## BeCu₂SiSe₄ (#7)
HSE06 results
computed least direct gap: 2.45 eV

## ZnMgCaN₂ (#156)
BEEF-vdW results
computed least direct gap: 1.13 eV
experiment: ZnMgCaN2 (alloy, P-3m1): band gap = 2.45 eV (300 K, band-to-band photoluminescence peak)

## Rb₂InH₆B (#11)
r2SCANh results
computed least direct gap: 1.57 eV
density: 2.68 g/cm³
energy above competing phases: 29 meV/atom

## Rh₂BaO₄ (#166)
r²SCAN results
computed least direct gap: 1.60 eV

## ordered Ba₀.₅Sr₀.₅F₂ (#123)
HSE06 results
computed least direct gap: 8.75 eV

## ordered K₀.₅Na₀.₅F (#227)
HSE06 results
computed least direct gap: 8.43 eV

## Pt₂PdCl₆ (#12)
HSE06 results
computed least direct gap: 2.00 eV

## HgBrCl (Pnma)
r2SCAN+D4 results
computed least direct gap: 2.45 eV

## TlF₂ (#123)
HSE06 results
computed least direct gap: 2.78 eV
density: 8.27 g/cm³
energy above competing phases: 81 meV/atom

## Sr₂SiO₆C (#4)
HSE06 results
computed least direct gap: 6.68 eV

## MoCuKS₄ (#85)
HSE06 results
computed least direct gap: 2.21 eV

## Ca7Fe2O10 (P-1)
r2SCAN+U results
computed least direct gap: 2.36 eV

## Tl₂TeI₆ (#14)
PBE results
computed least direct gap: 1.77 eV
experiment: optical gap = 1.47 eV (optical)

## Sr2AlSbO6 (Fm-3m)
HSE06 results
computed least direct gap: 4.13 eV

## BeSiO₃ (#9)
HSE06 results
computed least direct gap: 7.53 eV

## TaRbN₂ (#122)
PBE results
computed least direct gap: 2.42 eV
experiment: TaRbN2 (Pbca): band gap = 2.5 eV (powder, diffuse reflectance)

## CsCdI3 (F222)
HSE06 results
computed least direct gap: 3.57 eV
density: 3.94 g/cm³
energy above competing phases: 44 meV/atom

## Mn₂NaSbSe (#99)
r²SCAN results
computed least direct gap: 1.33 eV

## UCdF₆ (#11)
r²SCAN results
computed least direct gap: 1.09 eV

## BCN (#156)
HSE06 results
computed least direct gap: 6.60 eV
density: 3.54 g/cm³
energy above competing phases: 140 meV/atom
experiment: BCN (hexagonal): density = 2.257 g/cm³ (powder, X-ray density, sample 1 of 3, X-ray diffraction)

## Mg3BN3 (P63/m)
r²SCAN results
computed least direct gap: 3.08 eV

## SrLi₂SiS₄ (#121)
HSE06 results
computed least direct gap: 3.78 eV
experiment: band gap = 3.94 eV (powder, 295 K, diffuse reflectance)

## WLu₂O₆ (#149)
HSE06 results
computed least direct gap: 4.54 eV

## Ar3Rb2K4Te3 (I4/mmm)
HSE06 results
computed least direct gap: 3.20 eV